Simulation summary

formula & space group & case & method & result & experimental value \\
\hline
D019 GaFe$_{3}$ & - & under biaxial strain of +1.6% in the (10$\bar{1}$0) plane & GGA-PBEsol & density of states within about 0.2 eV of the Fermi level 0.724 states/eV per atom; spin polarisation near the Fermi level -5.16 %; largest spin moment on one atom 2.249 μB; energy relative to the unstrained cell 4.989 meV/atom; mean in-plane stress, positive in tension 4.496 GPa & unstrained GaFe3 (Fm-3m): ordered moment = 2.5 μB (for Fe) \\
CuCaGe & P4/nmm, no. 129 & - & GGA-PBEsol & density of states within about 0.2 eV of the Fermi level 0.510 states/eV per atom & - \\